rev-vdW-DF2 run on orthorhombic CrSBr (Pmmn), spins ferromagnetic finished: volume = 22.0 Å³/atom
MACE-MPA-0 (machine-learned potential) run on rhombohedral PtCoOSe (R3m), +1.5% uniaxial strain along [1-100] (remark: doubtful: it relaxed to a cell whose proportions differ from the given one's by over 8%) finished: volume = 14.8 Å³/atom
SevenNet-0 (machine-learned potential) run on Pb2RuNbO6 (P4/mmm) finished: volume = 13.4 Å³/atom
GFN1-xTB (tight binding) run on monoclinic GeSi2N4 (Cc), -1% biaxial strain in the (001) plane finished: volume = 10.7 Å³/atom
optB88-vdW run on orthorhombic GeTaCSn (Pmm2) finished: volume = 20.4 Å³/atom
PET-MAD-S 1.6+D3(BJ) (machine-learned potential) run on Hg2OI (C2/c), +0.8% uniaxial strain along [100] finished: volume = 25.2 Å³/atom; vs experimental value: unstrained Hg2OI (C2/c): volume = 25.21 Å³/atom (diffraction)
DFT-PBE run on HfAuGa (P-6m2), +4.5% biaxial strain in the (0001) plane finished: volume = 19.3 Å³/atom
DFT-PBEsol run on orthorhombic InGaNAs (Pmm2), -1% biaxial strain in the (100) plane finished: volume = 18.5 Å³/atom
MACE-MPA-0 (machine-learned potential) run on rhombohedral AgGaOTe (R3m), at 8 GPa finished: volume = 16.6 Å³/atom
DFT-PBE run on cubic ZnF2 (zinc fluoride) (Fm-3m) finished: volume = 10.9 Å³/atom; vs experimental value: ZnF2 (P42/mnm): volume = 11.55 Å³/atom (diffraction)
DFT-PBEsol run on rhombohedral YSc2InN4 (yttrium scandium indium nitride) (R3m), -2.4% biaxial strain in the (0001) plane finished: volume = 11.9 Å³/atom
PET-OMAD-S (machine-learned potential) run on CdSnO3 (C2/m), -3% biaxial strain in the (001) plane finished: volume = 12.7 Å³/atom